crystal, space group, theory, remark, result, experiment
KYbSiS4, P21, MS2, -, lattice constant a 6.393 Å; lattice constant b 6.610 Å; lattice constant c 8.542 Å; cell angle β 107.06 degrees, "a = 6.316, b = 6.557, c = 8.571 Å (single crystal, 298 K, single-crystal X-ray diffraction, on the paper's own axes)"
monoclinic GeP, -, BLYP, it relaxed far from the starting structure, lattice constant a 25.617 Å; lattice constant b 3.734 Å; lattice constant c 13.808 Å; cell angle β 131.40 degrees, "a = 15.195, b = 3.634, c = 9.194 Å (single crystal, single-crystal X-ray diffraction, on the paper's own axes)"
Ba2V4Te3O18, C2/c, RPBE, it relaxed far from the starting structure, lattice constant a 21.272 Å; lattice constant b 6.067 Å; lattice constant c 15.425 Å; cell angle β 100.92 degrees, -
hcp Tb, P63/mmc, rev-vdW-DF2, -, lattice constant a 3.573 Å; lattice constant c 5.603 Å, "a = 3.606, c = 5.697 Å (α, close-packed hexagonal, 297 K)"
spinel ZnCr2Se4, -, r2SCAN+rVV10, -, lattice constant a 10.491 Å, a = 10.44 Å (spinel)
Na3Si17, Fd-3m, PBE+D3, -, lattice constant a 14.633 Å, "a = 14.712 Å (clathrate-II, 300 K, synchrotron powder XRD)"
AlB2-type LuB2, P6/mmm, r²SCAN, -, lattice constant a 3.236 Å; lattice constant c 3.703 Å, "a = 3.244, c = 3.706 Å (diffraction)"
CdI2-type TiCl2, -, rVV10, -, lattice constant a 3.465 Å; lattice constant c 6.046 Å, "a = 3.561, c = 5.875 Å"
β-pyrochlore RbOs2O6, -, MS2, -, lattice constant a 10.113 Å, "a = 10.108 Å (2 K, diffraction)"
LiCuVO4, Imma, PBEsol, -, lattice constant a 5.624 Å; lattice constant b 5.717 Å; lattice constant c 8.780 Å, "a = 5.648, b = 5.786, c = 8.694 Å (single crystal, 1.6 K, single-crystal neutron diffraction, on the paper's own axes)"
CsCl-type TlI, -, AM05, -, lattice constant a 4.198 Å, "a = 4.2 Å (CsCl type, 298 K)"
ZnAl2O4 spinel, -, LDA, -, lattice constant a 8.006 Å, a = 8.08 Å (spinel)